Simulation summary

Compound & Symmetry & System & Method & Remark & Result & expt. \\
\hline
Na3CaYSe4 & P-43m & - & GGA-PBE & - & volume 31.4 Å³/atom & - \\
HgPtF6 & R-3m & - & SevenNet-0 (machine-learned potential) & doubtful: it relaxed to a cell whose proportions differ from the given one's by over 8% & volume 17.8 Å³/atom & - \\
GeSiO4 & P-6m2 & - & SevenNet-l3i5+D3(BJ) (machine-learned potential) & - & formation energy -2.13 eV/atom & - \\
Co2SSb2O & Pm & +0.75% biaxial strain in the (010) plane & GGA-PBE & - & volume 16.1 Å³/atom & - \\
InBNAs & P3m1 & at 2 GPa & rev-vdW-DF2 & - & lattice constant a 2.954 Å; lattice constant c 15.21 Å; density 6.197 g/cm³; mean distance to the nearest neighbour 2.109 Å; shortest distance from As to its first shell of neighbours 1.994 Å; longest distance from As to its first shell of neighbours 2.068 Å & - \\
AgSbF4 & Cmmm & - & GGA-PBEsol & doubtful & hole mass (harmonic mean over directions) 1.103 m_e & - \\
bcc Fe & Im-3m & - & WC & - & net magnetic moment 2.16 μB/atom & saturation moment per atom = 2.2 μB (bcc) \\
B1 LiCl & - & +2% biaxial strain in the (110) plane, other dimensions held & GGA-PBEsol & - & static dielectric constant 13.7 & unstrained LiCl (rock salt, Fm-3m): static permittivity = 11.86 \\
TiO2 & P6_422 & -2% biaxial strain in the (0001) plane & GGA-PBE & - & theoretical band gap 3.50 eV & TiO2 (TiO2(B)): band gap = 3.0 eV (n-type) \\
CdSnO3 & C2/m & +1.6% biaxial strain in the (100) plane & MACE-MPA-0 (machine-learned potential) & - & energy relative to the unstrained cell 2.754 meV/atom; mean in-plane stress, positive in tension 1.874 GPa & - \\
Ti2W2Cu & Cm & - & LAK & - & density of states within about 0.2 eV of the Fermi level 0.892 states/eV per atom & - \\
wurtzite MgTe & P63mc & +1.6% uniaxial strain along [0001] & MACE-MPA-0 (machine-learned potential) & - & volume 34.7 Å³/atom & unstrained MgTe (P63mc): volume = 33.00 Å³/atom (diffraction) \\
FeIrMn2 & Fm-3m & -0.5% uniaxial strain along [001] & SevenNet-l3i5 (machine-learned potential) & - & energy relative to the unstrained cell 0.184 meV/atom; uniaxial stress, positive in tension -0.845 GPa & - \\
MgCd2ZnTe4 & Cm & +3% shear strain between [100] and [010] & GGA-PBEsol & - & hole mass (harmonic mean over directions) 0.224 m_e; energy relative to the unstrained cell 1.046 meV/atom; shear stress 0.340 GPa & - \\
IrRh2Co9 & P-62m & +2.25% biaxial strain in the (0001) plane & MACE-MPA-0 (machine-learned potential) & - & volume 12.4 Å³/atom & - \\
Cs2LiInCl6 & P4/mmm & +1.6% biaxial strain in the (001) plane & HSE06@PBE & - & theoretical band gap 2.35 eV & - \\
In3Al2BN6 & P31m & +1% uniaxial strain along [0001] & GGA-PBE & doubtful & mean electronic relative permittivity 7.687; long-wavelength refractive index (mean over directions) 2.773 & - \\
Pb & Fd-3m & at 1.5 GPa & GGA-PBE & - & volume 40.4 Å³/atom & Pb (Fm-3m) at ambient pressure: volume = 30.32 Å³/atom (diffraction) \\
cubic CuTi2S4 & - & -1% biaxial strain in the (001) plane & LDA & doubtful & density of states within about 0.4 eV of the Fermi level 0.442 states/eV per atom & - \\
KBiRu2O6 & P4/mmm & - & r²SCAN & - & density of states within about 0.2 eV of the Fermi level 0.470 states/eV per atom & - \\
NbSi2 & P6/mmm & - & MACE-MPA-0 (machine-learned potential) & - & volume 14.9 Å³/atom & NbSi2 (P6222): volume = 14.60 Å³/atom (diffraction) \\
MgSn2GeO4 & Cm & - & rev-vdW-DF2 & - & theoretical band gap 1.12 eV & - \\
BC2N & P2221 & - & GGA-PBE & - & lattice constant a 3.602 Å; lattice constant b 3.650 Å; lattice constant c 3.608 Å; density 3.420 g/cm³; mean distance to the nearest neighbour 1.555 Å; shortest distance from C to its first shell of neighbours 1.541 Å & - \\
Ca2Sm2Ni4Si3 & Cmcm & - & GGA-PBE & - & formation energy -0.59 eV/atom & - \\
zinc-blende SiGe & F-43m & +3.6% shear strain between [110] and [001] & r²SCAN & - & static dielectric constant 13.0 & - \\
Al2AsSb & P3m1 & - & PET-OMAD-S+D3(BJ) (machine-learned potential) & - & bulk modulus 62 GPa & - \\
KMoS2 & P-1 & -2% uniaxial strain along [100] & HSE03 & - & theoretical smallest direct gap 1.344 eV & - \\
Hf4SSeTe6 & - & sheet, on the lattice of Mo4SSeTe6 & PBE+D3(BJ) & doubtful & work function 4.46 eV & - \\
ZnSiO3 & C2/m & - & GLLB-SC & - & theoretical smallest direct gap 5.238 eV & - \\
GaSe & - & sheet, +2.25% biaxial strain in its plane & PBE0@PBE & - & ionization energy 6.51 eV & - \\
CsRbBr2 & P-3m1 & - & GGA-PBE & - & static dielectric constant 6.1 & - \\
GaB3N3P & Pmm2 & at 4 GPa & GFN1-xTB (tight binding) & - & volume 10.4 Å³/atom & - \\